Calculated properties

- alpha-TiO, -3% biaxial strain in the (001) plane: PBE V/N 10 Å^3/atom [expt.: unstrained TiO (C2/m): volume 10.80 Å³/atom (diffraction)]
- Ho3Ni11C4 (P6/mmm): PBE V/N 12 Å^3/atom
- CdHg4Te5 (I-4m2): r2SCAN+rVV10 V/N 35 Å^3/atom
- ScLuO3 (R-3c): SevenNet-l3i5+D3(BJ) (machine-learned potential) V/N 13 Å^3/atom
- Sn3Ge3Si2 (Pmm2), -1% uniaxial strain along [010]: PBEsol V/N 26 Å^3/atom
- TaNbS2Te2 (P-6m2): PBE+D3(BJ) V/N 22 Å^3/atom
- LaLuO3 (P3m1), -1.2% biaxial strain in the (0001) plane: PBE V/N 15 Å^3/atom
- NaBiHf2O6 (Fm-3m): PBEsol V/N 13 Å^3/atom
- Al3PAs2 (I-4m2), -2.25% uniaxial strain along [100]: RPBE V/N 23 Å^3/atom
- Y3Al5N8 (Cm): PBEsol V/N 13 Å^3/atom
- C36 NbCo2: MACE-MPA-0 (machine-learned potential) V/N 13 Å^3/atom [expt.: NbCo2 (Fd-3m): volume 12.95 Å³/atom (diffraction)]
- MgZnO2 (R-3m): LDA V/N 9 Å^3/atom